GGA-PBE run on Sc2Ru3Cu3C2 [P-4m2, #115] finished: lowest zone-center optical phonon frequency (negative if imaginary) = 37.56 1/cm
HSE06@PBE run on Na2Be2O3 [P21/c, #14] finished: calculated band gap E_g = 6.18 eV
DFT-LDA run on CoZnO2 [R-3m, #166], input structure in space group C2/m (remark: doubtful: it includes the strain energy of another functional's geometry) finished: formation energy per atom = -1.15 eV/atom
GGA-PBE run on CdSiSb2 [P4/mmm, #123] finished: lowest zone-center optical phonon frequency (negative if imaginary) = 40.21 1/cm
GGA-PBEsol run on WRuIrCo [Pmmm], +1.5% uniaxial strain along [100], other dimensions held finished: lowest zone-center optical phonon frequency (negative if imaginary) = 92.82 1/cm
GGA-PBEsol run on zinc-blende AlAs [F-43m] finished: calculated direct band gap = 1.893 eV [measured: smallest direct gap 3.0 eV (approximate)]
GGA-PBE run on double perovskite Ba2CoReO6 finished: mass per unit volume = 7.578 g/cm³, mean nearest-neighbor separation = 2.142 Å, lattice parameter a = 8.142 Å, average nearest-neighbor distance at the 12-coordinate Ba site = 2.881 Å [measured: a = 8.078 Å]
DFT-LDA run on hexagonal-diamond Ge [P63/mmc, #194] finished: C44 = 37.84 GPa, polycrystalline Poisson's ratio ν (Hill average) = 0.219, Vickers hardness H_V from an empirical formula = 7.155 GPa, longitudinal sound velocity v_l (polycrystalline) = 4.985 km s⁻¹, transverse sound velocity v_t of the polycrystalline aggregate = 2.991 km s⁻¹, Debye temperature derived from elastic moduli = 347.6 K [measured: Ge (Fd-3m): Poisson's ratio 0.28, microindentation hardness 7.644 GPa, longitudinal speed of sound 5.18 km/s (293 K), Debye temperature 374 K (pure); Ge (cubic, Fd-3m): transverse speed of sound 3.207 km/s (0 K)]
rVV10 run on CuH4CoO4 [P-1], +1.6% uniaxial strain along [100] finished: lattice parameter a = 3.355 Å, cell length b = 4.588 Å, unit cell dimension c = 5.466 Å, mass per unit volume = 3.797 g/cm³, mean nearest-neighbor separation = 1.187 Å, shortest Cu–neighbor distance in the first coordination shell = 1.998 Å
GGA-PBEsol run on LiZn3SbO6 [R-3c, #167] (remark: doubtful) finished: hole effective mass m_h* harmonically averaged over directions = 1.753 mₑ
GW (G₀W₀@PBE) run on low cristobalite (SiO2) finished: calculated direct band gap = 8.729 eV [measured: SiO2 (P42/mnm): optical gap 8.75 eV (single crystal, 290 K, optical absorption threshold)]
DFT-LDA run on HfWTi2Si4 [Pm], +1.5% biaxial strain in the (001) plane finished: density of electronic states g(E) within roughly 0.2 eV on either side of the Fermi level = 0.582 states/eV per atom
GGA-PBE run on Zn2As3I [C2/c, #15], -1.5% axial strain in the [010] direction finished: longest As–neighbour distance in the first coordination sphere = 2.562 Å, mean transverse strain ε_trans = 0.423 %
GGA-PBEsol run on Mn2TeSe [R-3m, #166] finished: atomic volume = 20.4 Å³/atom
GGA-PBE run on marcasite-type FeSe2 finished: polycrystalline shear modulus in the Voigt-Reuss-Hill approximation = 90.81 GPa, isotropic Young's modulus in the Voigt–Reuss–Hill (VRH) scheme = 216.1 GPa, polycrystalline Poisson's ratio ν (Hill average) = 0.190, longitudinal sound velocity v_l (polycrystalline) = 5.824 km s⁻¹, transverse sound velocity v_t of the polycrystalline aggregate = 3.604 km s⁻¹
GFN1-xTB (tight binding) run on AlInGa2P3As [Ima2] finished: E − E(Pm ordering) = -5.200 meV/atom
EAM (force field) run on Fe2CoNi [R-3m, #166] finished: incompressibility = 148 GPa
GGA-PBEsol run on rock-salt ScN [Fm-3m], +1.5% uniaxial strain along [001] finished: lowest zone-center optical phonon frequency (negative if imaginary) = 251.1 1/cm
DFT-LDA run on MnCoPdNi [Pmmm, #47], +0.5% isotropic strain within the (001) plane finished: magnetic moment per atom = 1.31 μB/atom
r²SCAN+rVV10 run on HfPtSe4 [P2/m] (remark: doubtful: the gap is so narrow that the bands may be inverted) finished: m_e* = 0.45 mₑ
GGA-PBE run on Cs2SiF6 [Fm-3m, #225], under an applied pressure of 10 GPa finished: atomic volume = 15.5 Å³/atom [measured: Cs2SiF6 (Fm-3m) at ambient pressure: volume 19.52 Å³/atom (diffraction)]
GGA-PBE run on PtCdS2 [P4/mmm, #123] (remark: without LO-TO splitting) finished: highest-frequency Γ mode without LO–TO splitting = 277 1/cm
DFT-LDA run on MgSnGe2Sb4 [Cm, #8] finished: formation energy per atom = 0.06 eV/atom
GGA-PBEsol run on TaNb2WC4 [Pmm2, #25], +1.5% isotropic strain within the (001) plane finished: longest C–neighbour distance in the first coordination sphere = 2.276 Å, relative change in the (001) interplanar spacing = -0.883 %
GGA-PBE run on CsAgO [I4/mmm, #139], +1% isotropic strain within the (001) plane finished: lowest zone-center optical phonon frequency (negative if imaginary) = 36.23 1/cm
SevenNet-l3i5 (machine-learned potential) run on MnNiSb2 [P-3m1] (remark: not the ground state) finished: atomic volume = 18.7 Å³/atom
DFT-LDA run on GaAl2P3 [P3m1] finished: lowest zone-center optical phonon frequency (negative if imaginary) = 81.25 1/cm, one-third of the trace of the high-frequency dielectric tensor = 9.074
rSCAN run on NbSi2C3 [Imm2] (remark: doubtful: it includes the strain energy of another functional's geometry) finished: formation energy per atom = 0.01 eV/atom
r²SCAN run on perovskite BaZrS3 [Pnma], +3% biaxial strain in the (100) plane finished: lattice parameter a = 8.495 Å, cell length b = 4.017 Å, unit cell dimension c = 14.87 Å, mass per unit volume = 4.250 g/cm³, mean nearest-neighbor separation = 2.675 Å, shortest Ba–neighbor distance in the first coordination shell = 3.203 Å [measured: BaZrS3 (Pnma): a = 7.06, b = 9.981, c = 7.025 Å (on the paper's own axes)]
GGA-PBEsol run on Rb2PbSnF6 [P4/mmm], on the lattice of Cs2PbSnF6 finished: m_e* = 0.43 mₑ
GGA-PBEsol run on NaEuCd2 [P4/mmm], on the lattice of NaEuTl2 (remark: doubtful) finished: avg. Fermi velocity v_F = 3.529 10⁵ m/s, spin polarization P close to the Fermi level = 6.37 %
PET-MAD-S 1.6+D3(BJ) (machine-learned potential) run on CdMg3S3Te [P3m1], +2% biaxial strain in the (0001) plane, other dimensions held finished: E_strained − E_unstrained = 7.326 meV/atom, average in-plane stress (tensile positive) = 2.243 GPa